Calculated properties

BiSbTe3, sheet | PBEsol | VBM depth below vacuum 5.1 eV
HfNb₃S₈ (P3̄m1, trigonal), two-dimensional crystal, 2 monolayers | PBE+D3(BJ) | mean nearest-neighbour distance 2.479 Å | thickness d from the bottommost to the topmost atom 8.843 Å | average spacing between adjacent layers 5.766 Å
cinnabar (mercury(II) sulfide), (101̄0) surface, 4.8-Å-thick slab | PET-OMAD-S+D3(BJ) (machine-learned potential) (remark: doubtful: a label or description may not fit the structure that was computed) | surface formation energy 0.7 J m⁻²
cubic perovskite yttrium monoaluminate | MACE-MPA-0+D3(BJ) (machine-learned potential) | volume per atom 10 Å³ per atom [expt.: YAlO3 (P63/mmc): volume 12.34 Å³/atom (diffraction)]
TaNbW2Se7Te (Cm) | r²SCAN+rVV10 | near-Fermi-level density of states (DOS, window half-width ≈ 0.4 eV) 0.422 states/eV per atom
HfZrTiWSi₈ (P2, monoclinic) | PBE | calculated energy band gap 0.0 eV
TiGeSi (C2/c, monoclinic) | LDA (remark: doubtful: it includes the strain energy of another functional's geometry) | formation enthalpy -0.5 eV/atom
Mg4S3Te (Pm), Sb substituting for Te (site 2 of 2), 1 in 4 | PBE (remark: doubtful) | M_tot per cell 0.313 μ_B | largest on-site spin moment 0.175 μ_B